Ni (Fm-3m) by DFT-PBE => volume 10.9 Å³ per atom; vs experiment: volume = 10.94 Å³/atom (293 K, diffraction)
PtCu (P4/mmm) by WC => volume 13.3 Å³ per atom
Na3SbO4 (P-43n), +2% biaxial strain in the (111) plane by DFT-r2SCAN => volume 15.0 Å³ per atom; vs experiment: unstrained Na3SbO4 (P2/c): volume = 12.21 Å³/atom (diffraction)
LaBiAl2O6 (#155) by DFT-PBEsol => volume 10.8 Å³ per atom
Ni2MnGa (#225), uniaxial strain ε = -0.75% along [111] by DFT-PBEsol => volume 11.6 Å³ per atom
ordered GaTe0.375Se0.375S0.25 (#156) by DFT (LDA) => volume 25.0 Å³ per atom
ordered Ge0.9Si0.1 (#119), under biaxial strain of +1.2% in the (001) plane by PET-OMat-S (machine-learned potential) => volume 23.9 Å³ per atom
ordered Cd0.5Hg0.5Se0.25S0.25Te0.5 (#25), under biaxial strain of -2.25% in the (010) plane by PET-MAD-S 1.6 (machine-learned potential) => volume 30.6 Å³ per atom
NiSb3 (Im-3) by DFT-r2SCAN => volume 24.2 Å³ per atom
Pt6Si5 (#11), uniaxial strain ε = -1% along [010] by DFT-PBEsol => volume 15.1 Å³ per atom
ordered GaTe0.5Se0.25S0.25 (#156) by MACE-MPA-0+D3(BJ) (machine-learned potential) => volume 26.2 Å³ per atom
AlN (F-43m) by PET-MAD-S 1.6 (machine-learned potential) => volume 10.4 Å³ per atom; vs experiment: AlN (P63mc): volume = 10.43 Å³/atom (diffraction)
Ga3PSb2 (#44), under biaxial strain of -1.2% in the (010) plane by WC => volume 25.2 Å³ per atom
BaSrMnWO6 (#216) by DFT-PBEsol => volume 13.2 Å³ per atom
cubic SRO by DFT-PBE => volume 12.5 Å³ per atom; vs experiment: SrRuO3 (Pnma): volume = 12.08 Å³/atom (diffraction)
Fe3Ga2C (#213) by DFT-PBE => volume 10.9 Å³ per atom